Calculated properties

Ba$_2$IrO$_4$ [#139], +3% uniaxial strain along [100] by MACE-MPA-0 (machine-learned potential) (remark: without LO-TO splitting) → highest zone-center phonon frequency 525 cm⁻¹
Ru$_2$IrNi [#156] by PET-OMat-S (machine-learned potential) (remark: without LO-TO splitting) → highest zone-center phonon frequency 268 cm⁻¹
LiScS$_2$ [#166], -3% biaxial strain in the (0001) plane, other dimensions held by PBE (remark: without LO-TO splitting) → highest zone-center phonon frequency 390 cm⁻¹
As3 K1 Zn4 [P4/mmm] by PBEsol (remark: without LO-TO splitting) → highest zone-center phonon frequency 228 cm⁻¹
O3-NaVS$_2$ [#166] by PBEsol (remark: not the ground state; without LO-TO splitting) → highest zone-center phonon frequency 313 cm⁻¹
chalcopyrite CuBS$_2$ by PBEsol (remark: without LO-TO splitting) → highest zone-center phonon frequency 658 cm⁻¹
NiCo2Si [Fm-3m] by PET-OMat-S (machine-learned potential) (remark: without LO-TO splitting) → highest zone-center phonon frequency 308 cm⁻¹
rock-salt KCl [Fm-3m] by optB88-vdW (remark: without LO-TO splitting) → highest zone-center phonon frequency 152 cm⁻¹ [experimental value: highest zone-centre phonon = 145.4 cm⁻¹]
Ni$_4$N (tetranickel nitride) [#221] by r2SCAN (remark: without LO-TO splitting) → highest zone-center phonon frequency 577 cm⁻¹
B2 NiZn by optB86b-vdW (remark: without LO-TO splitting) → highest zone-center phonon frequency 241 cm⁻¹
sphalerite (zinc sulphide), +1.5% shear strain between [001] and [110] by PET-MAD-S 1.6 (machine-learned potential) (remark: without LO-TO splitting) → highest zone-center phonon frequency 279 cm⁻¹ [experimental value: unstrained ZnS (F-43m): highest zone-centre phonon = 278 cm⁻¹ (at 16 K, by Raman scattering)]
PtNiCu3 [P3m1] by PET-OMat-S (machine-learned potential) (remark: without LO-TO splitting) → highest zone-center phonon frequency 273 cm⁻¹
GaGeSbSe$_4$ [#119] by MACE-MPA-0 (machine-learned potential) (remark: without LO-TO splitting) → highest zone-center phonon frequency 149 cm⁻¹
CsLaZr$_2$O$_6$ [#38] by PBE (remark: without LO-TO splitting) → highest zone-center phonon frequency 689 cm⁻¹
LiCuS [#216], at 8 GPa by PBEsol (remark: without LO-TO splitting) → highest zone-center phonon frequency 447 cm⁻¹
CdI2-type palladium ditelluride, +3.6% biaxial strain in the (0001) plane by CHGNet 0.3.0 (machine-learned potential) (remark: without LO-TO splitting) → highest zone-center phonon frequency 117 cm⁻¹
WMoS$_2$Se$_2$ [#187], +2.4% biaxial strain in the (0001) plane by MACE-MPA-0+D3(BJ) (machine-learned potential) (remark: without LO-TO splitting) → highest zone-center phonon frequency 440 cm⁻¹
KScO2 [R-3m], -0.8% biaxial strain in the (0001) plane by PBE (remark: without LO-TO splitting) → highest zone-center phonon frequency 515 cm⁻¹
SrSn2As2 [R-3m] by MACE-MPA-0 (machine-learned potential) (remark: without LO-TO splitting) → highest zone-center phonon frequency 176 cm⁻¹
Nb6CN5 [P2/m] by PET-MAD-S 1.6 (machine-learned potential) (remark: without LO-TO splitting) → highest zone-center phonon frequency 722 cm⁻¹
Sr2CaGa3Sn3H3 [R3] by PET-OMat-S+D3(BJ) (machine-learned potential) (remark: without LO-TO splitting) → highest zone-center phonon frequency 1242 cm⁻¹
δ-tungsten mononitride [#187] by PBE (remark: without LO-TO splitting) → highest zone-center phonon frequency 459 cm⁻¹
FeS$_2$ (iron(II) disulfide) [#58], on the lattice of FeSe2 by PET-OMat-S (machine-learned potential) (remark: without LO-TO splitting) → highest zone-center phonon frequency 316 cm⁻¹ [experimental value: unstrained FeS2 (pyrite, cubic, Pa-3): highest zone-centre phonon = 430 cm⁻¹ (single crystal, 300 K, micro-Raman)]
B$_2$NP [#160] by MACE-MPA-0 (machine-learned potential) (remark: without LO-TO splitting) → highest zone-center phonon frequency 767 cm⁻¹
Co$_2$HfSi$_2$ [#139], +2.4% uniaxial strain along [001], other dimensions held by PBEsol (remark: without LO-TO splitting) → highest zone-center phonon frequency 502 cm⁻¹
CsPbCl$_3$ (cesium lead chloride) [#160] by PBEsol (remark: without LO-TO splitting) → highest zone-center phonon frequency 139 cm⁻¹
AlB$_2$N$_3$ [#194], at 3 GPa by SevenNet-l3i5+D3(BJ) (machine-learned potential) (remark: without LO-TO splitting) → highest zone-center phonon frequency 1392 cm⁻¹
PbHgF$_3$ [#161] by PET-MAD-S 1.6 (machine-learned potential) (remark: without LO-TO splitting) → highest zone-center phonon frequency 325 cm⁻¹
InN (indium nitride), +1% biaxial strain in the (10-10) plane by GFN1-xTB (tight binding) (remark: without LO-TO splitting) → highest zone-center phonon frequency 427 cm⁻¹ [experimental value: InN (F-43m): highest zone-centre phonon = 457 cm⁻¹ (film, Raman scattering)]
Na$_3$Cl$_2$Br [#139], +2% biaxial strain in the (110) plane by PW91 (remark: without LO-TO splitting) → highest zone-center phonon frequency 185 cm⁻¹
diamond-structure Pb [Fd-3m] by MACE-MPA-0 (machine-learned potential) (remark: without LO-TO splitting) → highest zone-center phonon frequency 96 cm⁻¹
CaAl2HfO6 [P4/mmm] by PBE (remark: without LO-TO splitting) → highest zone-center phonon frequency 807 cm⁻¹